When InSn (space group Cmme) (pressure: 1 GPa) is calculated with DFT-PBE, the largest In–ligand distance in the first coordination shell is 3.481 Å and the volume change is -2.423 %.

We ran DFT-PBEsol on AuCoFePd (space group Pmmm) (applied [001]–[100] shear of +1.5%) and found that its magnetization M is 1.27 Bohr magnetons per atom.

When MgSr (space group Pm-3m) (in the unit cell of SrCd) is calculated with SevenNet-l3i5 (machine-learned potential) (remark: without LO-TO splitting), the highest Γ-point phonon frequency is 154 cm⁻¹.

When Hf2MoSi4Ti (space group Pm) (under biaxial strain of -1% in the (001) plane) is calculated with DFT-PBE, the calculated electronic band gap is 0.00 eV.

We ran rev-vdW-DF2 on S3Se3TiW2 (space group P3m1) and found that its theoretical density is 7.141 g/cm3, its ⟨d_NN⟩ is 2.465 Å, its unit cell dimension a is 3.320 Å, its length of lattice vector c is 18.24 Å and its mean W-site bond distance (CN = 6) is 2.502 Å.

We ran DFT-PBE on ordered Sn0.5Si0.5O2 (space group I-4) and found that its total (electronic + ionic) dielectric constant is 5.1.

When Al3Ga2InN6 (space group Cm) (under biaxial strain of +1.2% in the (010) plane) is calculated with PET-OMat-S (machine-learned potential), the elastic strain energy is 3.646 meV atom⁻¹ and the average in-plane stress (tensile positive) is 4.141 GPa.

In experiments on CoNa5O2S (P4/mmm), the volume is 18.92 Å³/atom (diffraction). We ran CHGNet 0.3.0 (machine-learned potential) on CoNa5O2S (space group P4/mmm) and found that its volume per atom is 19.0 Å3/atom.

We ran MS2 on LaSr (space group Pm-3m) (remark: doubtful: it includes the strain energy of another functional's geometry) and found that its E_f is 0.26 eV per atom.

When Co5Al2Cu (space group P3m1) is calculated with EAM (force field), the lowest zone-center optical phonon frequency (negative if imaginary) is 41.60 cm⁻¹.

We ran DFT-PBEsol on ordered Al0.25In0.75P (space group P-43m) and found that its E_f is -0.30 eV per atom.

We ran PET-OMat-S (machine-learned potential) on Nd2Au2GaBi (space group P-6m2) and found that its bulk elastic modulus is 67 GPa.